Calculated properties

zinc-blende CdSe [F-43m], +1.6% biaxial strain in the (110) plane / r2SCAN / CBM effective mass 0.09 m_0; vs experimental value: CdSe (F-43m): electron mass 0.119 m_e (film, doped, 10.5 nm, 4.2 K, cyclotron resonance)
PdAu$_{4}$Ag$_{3}$ [I4/mmm, #139] / HSE06 / mean atomic volume 17.2 Å3/atom
RbBeP [P6$_{3}$/mmc, #194] / HSE06 / mean atomic volume 22.3 Å3/atom
ordered Cs$_{0.5}$Rb$_{1.5}$Cd$_{2}$OTe$_{2}$ [P1, #1] / PBEsol / mean atomic volume 30.7 Å3/atom
Cr$_{2}$Co$_{3}$ [I4/mmm, #139], at p = 10 GPa / PBEsol / (V − V$_{0}$)/V$_{0}$ -3.221 %
GaAl2Sb3 [P3m1] / LDA / computed direct band gap 0.370 eV
ordered Sn$_{3.5}$Ge$_{2.5}$C [Cm, #8] / PBEsol / ΔE$_{f}$ 0.38 eV atom⁻¹
PdPbI6 [R-3m] / rev-vdW-DF2 / mean atomic volume 40.8 Å3/atom
Ti$_{4}$Ge$_{3}$O [Cmmm, #65] / HSE12s / mean atomic volume 15.4 Å3/atom
ordered W$_{0.5}$Mo$_{0.5}$S$_{1.25}$Te$_{0.75}$ [P3m1, #156], ε_[11$\bar{2}$0] = -0.8%, uniaxial / rev-vdW-DF2 / E$_{strained}$ − E$_{unstrained}$ 0.808 meV/atom / σ$_{uniaxial}$ (tensile > 0) -1.501 GPa
Pb$_{4}$ZnSe$_{4}$Te [P3m1, #156] / PBEsol / mass density 7.692 g/cm3 / average nearest-neighbor distance 2.796 Å / lattice constant a 4.313 Å / c 17.93 Å / mean Zn-site bond distance (CN = 6) 3.119 Å
CrBO$_{4}$ [I$\bar{4}$, #82] / HSE06 / onset energy of strong light absorption (abs. coeff. 10/μm) 2.768 eV / optical reflectivity at a wavelength of 589 nm 13.93 % / 589 nm refractive index 2.191 / k at 589 nm 0.000 / 193 nm refractive index 2.487 / k at 193 nm 1.068
Lu$_{2}$Br$_{5}$ [P2$_{1}$/m, #11], ε_[010] = -1.5%, uniaxial / r2SCAN+D3(BJ) / lattice constant a 7.982 Å / unit-cell parameter b 3.749 Å / c 13.10 Å / mass density 6.351 g/cm3 / average nearest-neighbor distance 2.793 Å / minimum distance from Lu to its nearest neighbors 2.748 Å
Zr$_{4}$PdPt$_{3}$Ge$_{4}$ [Pm, #6] / r2SCAN-L (remark: doubtful: it includes the strain energy of another functional's geometry) / ΔE$_{f}$ -0.93 eV atom⁻¹
Sr$_{3}$In$_{2}$O$_{4}$Te$_{2}$ [R$\bar{3}$m, #166], at p = 1.5 GPa / HSE12 / density of states N(E) averaged over approximately E$_{F}$ ± 0.4 eV 0.213 states/eV per atom
YAlPAs [Cm, #8] / r2SCAN / hole effective mass (harmonic mean over directions) 0.622 m_0 / median optical excitation energy 3.652 eV
ordered Mg$_{0.4}$Cd$_{0.6}$Se$_{0.2}$S$_{0.2}$Te$_{0.6}$ [C222$_{1}$, #20] / GW (G0W0 from r2SCAN) / computed direct band gap 2.305 eV
C$_{5}$H$_{13}$Cl$_{3}$N$_{2}$Zn [P2$_{1}$, #4] / r2SCAN+D3(BJ) (remark: doubtful: the cell isn't fully relaxed) / mean atomic volume 10.7 Å3/atom; vs experimental value: volume 11.21 Å³/atom (293 K, diffraction)
Mn$_{2}$NiSn [P4/mmm, #123] / MACE-MPA-0 (machine-learned potential) (remark: without LO-TO splitting) / highest phonon wavenumber at q = 0 (without LO–TO splitting) 241 cm-1
NiNbGe2 [P4/nmm], spins alternating (001) planes / PBEsol / magnetic moment 0.00 μ_B/atom
SrCuGe [P6$_{3}$/mmc, #194] / HSEsol / mean atomic volume 23.0 Å3/atom
Li2SrGeSe4 [I-42m] / HSE06 / lattice constant a 6.894 Å / c 8.140 Å / mass density 4.207 g/cm3 / average nearest-neighbor distance 2.521 Å / minimum distance from Sr to its nearest neighbors 3.245 Å / distance from strontium to the furthest atom in its first coordination sphere 3.330 Å
LaRhNiSnSb [P4/nmm, #129] / PET-OMat-S (machine-learned potential) / mean atomic volume 20.9 Å3/atom
C$_{12}$H$_{4}$F$_{4}$Cl$_{2}$O$_{2}$ [P$\bar{1}$, #2] / r2SCAN+D3(BJ) / lattice constant a 5.661 Å / unit-cell parameter b 5.698 Å / c 9.393 Å / mass density 1.832 g/cm3 / average nearest-neighbor distance 1.267 Å / minimum distance from C to its nearest neighbors 1.082 Å